First-principles data

formula  symmetry  theory  E_f [eV/atom]  experiment
orthorhombic BaNiP2  Pmma, orthorhombic  r²SCAN  -0.87  -
α-chromium tetrafluoride  P42/mnm, tetragonal  r2SCAN+rVV10  -2.72  formation enthalpy = -1203 kJ/mol, or -2.493 eV per atom (give or take 0.027, at 298 K, from gas-phase and heterogeneous equilibria)
hexagonal Y3MnAl3Ge2  P-62m, hexagonal  PBE  -0.65  -
tetragonal SrBiO2Br  P4/mmm, tetragonal  r2SCAN+rVV10  -2.10  -